First-principles data

Ca2 Mo1 N4 Sr1 in Pmn21, No. 31, P = 8 GPa / DFT-r2SCAN / volume 14.3 Å³ per atom
N (nitrogen) in C2221, No. 20, P = 1.5 GPa / HSE06+D3 / lattice constant a 3.816 Å / lattice constant b 5.830 Å / lattice constant c 6.248 Å / density 1.339 g/cm³ / mean distance to the nearest neighbour 1.101 Å / shortest distance from N to its first shell of neighbours 1.101 Å [experiment: N2 (solid) at ambient pressure: density = 1.03 g/cm³]
Ag1 B1 Ga1 K1 O4 in I-4, No. 82 / DFT-r2SCAN / mean electron mass 0.37 electron masses
Ag1 Cl6 Cs2 Rh1 in Fm-3m, No. 225 / DFT-r2SCAN / hole mass (harmonic mean over directions) 3.185 m_e
Al2 S2 Se3 in Cm, No. 8 / DFT-HSE06 / computed smallest direct gap 2.986 eV / hole mass (harmonic mean over directions) 1.115 m_e
Al1 F8 Nb1 in Amm2, No. 38 / GW (G0W0 from HSE06) / computed band gap 9.99 eV
β-bismuth oxide, +1% (001) biaxial strain / SCAN / mean electron mass 0.35 electron masses
Ba2 O7 Sn2 Sr1 in I4/mmm, No. 139 / BLYP+D3 / mean electron mass 0.35 electron masses
Bi3 S2 Sb1 Te4 in R3m, No. 160, -3.6% (0001) biaxial strain / rev-vdW-DF2 / energy relative to the unstrained cell 19.80 meV/atom / mean in-plane stress, positive in tension -2.937 GPa
Cu4 Nb3 Ru5 in Pmmm, No. 47 / DFT-PBEsol / density of states within about 0.4 eV of the Fermi level 0.657 states/eV per atom / shear modulus (Hill average) 101.7 GPa / Young's modulus (Hill average) 267.6 GPa / Poisson's ratio (Hill average) 0.316 / longitudinal speed of sound in a polycrystal 5.991 km/s / transverse speed of sound in a polycrystal 3.107 km/s
C1 Co3 Ga1 in Pm-3m, No. 221 / DFT-HSE06 / computed band gap 0.00 eV
Ba1 Ca2 S8 Sr1 in P422, No. 89 / DFT-HSE06 / energy of formation -1.48 eV per atom
Cd4 Mg1 S1 Te4 in I-4m2, No. 119 / DFT-PBEsol / energy of formation -0.49 eV per atom
Co3 Pb1 Zn2 in P-3m1, No. 164 / DFT-PBEsol / volume 12.9 Å³ per atom
Ag1 Bi3 O6 in P2/m, No. 10 / mBJ / computed smallest direct gap 1.278 eV
Ca1 In6 Ni2 Pd2 in Amm2, No. 38 / PET-OMat-S (machine-learned potential) / bulk modulus 78 GPa
Co5 Cu1 Ni2 in Cmmm, No. 65 / PET-OMat-S (machine-learned potential) / volume 11.0 Å³ per atom
Hf1 N8 Si5 in I-4, No. 82, +2% (001) biaxial strain / DFT-r2SCAN / computed band gap 3.87 eV
Ga1 Ni6 Zr1 in P4/mmm, No. 123 / AM05 / density of states within about 0.2 eV of the Fermi level 0.807 states/eV per atom
C26H16O2 in P21/c, +3% biaxial strain in the (010) plane / r²SCAN+D3(BJ)-ATM / volume 10.1 Å³ per atom [experiment: unstrained C26H16O2 (P21/c): volume = 10.26 Å³/atom (296 K, diffraction)]
SrCa3Hf4Sb8 in R-3m / DFT-r2SCAN / lattice constant a 8.456 Å / lattice constant c 22.13 Å / density 6.892 g/cm³ / mean distance to the nearest neighbour 2.990 Å / shortest distance from Sr to its first shell of neighbours 3.220 Å / longest distance from Sr to its first shell of neighbours 3.220 Å
Al2SiO5 in Cmcm / DFT-HSE06 / bulk modulus 239 GPa [experiment: Al2SiO5 (phase not stated): bulk modulus = 156 GPa]
NbMoPtAl5 in Pmm2 / DFT-HSE06 / lowest optical phonon at the zone centre (negative if imaginary) 105.8 cm⁻¹
Br2 I2 Li2 Zn1 in P1, No. 1, +1% strain applied along the [010] axis / DFT-r2SCAN / computed band gap 4.02 eV